Simulation summary

Q: What does r²SCAN give for AgCuS [Cmcm]?
A: The theoretical band-gap energy is 0.98 eV.
Experimentally, AgCuS (room-temperature orthorhombic (beta), Cmc21) has a band gap of 0.9 eV (optical diffuse reflectance).

Q: What does HSE06 give for TlFeSe2 [C2/m]?
A: The theoretical smallest direct gap is 1.92 eV.